Computed values

1. MgZnCdSe2Te (Cm): r2SCAN+rVV10 formation energy per atom -0.83 eV per atom
2. Na3TaSSe3 (R3m): PET-OMAD-S+D3(BJ) (machine-learned potential) elastic constant C11 9.09 GPa, elastic constant C12 5.45 GPa, elastic constant C13 9.33 GPa, elastic constant C33 14.75 GPa, elastic constant C44 6.86 GPa, highest zone-center phonon frequency of the computed cell 420.1 cm-1
3. CaF2 (Pnma): r2SCAN meta-GGA (remark: without LO-TO splitting) highest optical phonon frequency at Γ 428 cm-1 [measured: CaF2 (fluorite, Fm-3m): highest zone-centre phonon 320 cm⁻¹ (Raman spectroscopy)]
4. ordered In0.5Al0.5P0.25Sb0.75 (P-4m2): r2SCAN meta-GGA formation energy per atom -0.27 eV per atom
5. ordered Sr0.5Ca0.5TiN2 (P4mm): DFT (PBEsol) bulk modulus K 137 GPa
6. Al3NP2 (Imm2), at 5 GPa: DFT (PBEsol) (remark: without LO-TO splitting) highest optical phonon frequency at Γ 689 cm-1
7. B6P5N (P-62m): rVV10 (remark: doubtful: the cell and its end members may not have kept one structure) mixing energy relative to BN and BP in the P63/mmc structure 147.2 meV per atom
8. ordered Mg0.25Cd0.25Zn0.5S (P-42m), -1% biaxial strain in the (001) plane: DFT-LDA V/N 20.5 Å³ per atom
9. InGaAlP3 (Cc): DFT (PBEsol) static dielectric constant κ 12.4
10. MoPt2-type VPt2, -0.75% biaxial strain in the (010) plane: PBEsol+DMFT largest screened d-shell local moment in the paramagnetic phase 0.303 μB, maximum short-time (τ = 0) d-shell moment 1.904 μB, mass enhancement m*/m 1.252
11. AgCu2AsTe4 (I-42m): DFT (PBEsol) (remark: without LO-TO splitting) highest optical phonon frequency at Γ 193 cm-1
12. V4MoAl (P4/mmm): PET-OMat-S (machine-learned potential) V/N 14.1 Å³ per atom
13. Sc3Zr (Cmmm): DFT (PBEsol) ρ(300 K) 62.8 μΩ cm
14. Sc2YAl3N6 (P3m1): r2SCAN meta-GGA (remark: without LO-TO splitting) highest optical phonon frequency at Γ 746 cm-1
15. Hf2ZrGeO8 (C222): SevenNet-l3i5+D3(BJ) (machine-learned potential) formation energy per atom -3.00 eV per atom
16. YMnSi (P4/nmm): r2SCAN+D3(BJ) mean density of states in a window of roughly ±0.2 eV centred on EF 0.462 states/eV per atom, spin polarisation of the electronic states near the Fermi level -69.16 %, maximum spin magnetic moment on a single atom 2.579 μB
17. 3R-GaSe, +3% shear strain between [11-20] and [1-100]: r2SCAN+D3(BJ) theoretical band-gap energy 1.41 eV [measured: unstrained GaSe (R3m): band gap 2.0 eV]
18. SiGe2 (P-3m1): HSE06 hybrid DFT theoretical band-gap energy 1.04 eV
19. HgO2 (Pa-3), at 10 GPa: r2SCAN meta-GGA (remark: without LO-TO splitting) highest optical phonon frequency at Γ 859 cm-1
20. SrCu3O4 (Cmmm): PBEsol+SOC net magnetic moment μ 0.05 μ_B/atom
21. ZrVAs2 (P6_3mc): SevenNet-l3i5 (machine-learned potential) (remark: not the ground state) bulk modulus K 108 GPa
22. ScZrRuRh (F-43m): HSE06 hybrid DFT (remark: without LO-TO splitting) highest optical phonon frequency at Γ 260 cm-1
23. Sr3MoO6 (C2/m): r2SCAN meta-GGA theoretical band-gap energy 2.57 eV
24. Sc2TiTe4 (Cmmm), on the lattice of Sc2HfTe4: HSE06 hybrid DFT theoretical band-gap energy 0.00 eV
25. WO3 (P2_1/c): DFT (PBEsol) (remark: without LO-TO splitting) highest optical phonon frequency at Γ 1062 cm-1
26. Ag2CoBr4 (I-42m): PBEsol+U net magnetic moment μ 0.43 μ_B/atom
27. ordered Hg0.5Zn0.5Te (P-4m2), -1.5% biaxial strain in the (001) plane: TASK theoretical smallest valence-to-conduction band gap at the same k-point 0.885 eV
28. HfAg2 (P6/mmm): HSE06 hybrid DFT formation energy per atom 0.07 eV per atom
29. In5GaP4Sb2 (C222): r2SCAN+rVV10 formation energy per atom -0.26 eV per atom
30. MnHgSeTe (P3m1): r2SCAN meta-GGA (remark: not the ground state) lowest optical phonon frequency at Γ (imaginary shown as negative) 18.45 cm-1
31. diamond (C), +4.5% shear strain between [110] and [001]: HSE06 hybrid DFT theoretical band-gap energy 5.19 eV [measured: unstrained C (diamond, Fd-3m): band gap 5.6 eV (0 K)]
32. CsClI6 (R-3m): DFT (PBEsol) volumetric mass density 4.373 g cm⁻³, avg. NN distance rNN 2.910 Å, lattice parameter a 11.49 Å, lattice constant c 9.262 Å, average distance from the I site to its first coordination shell 2.744 Å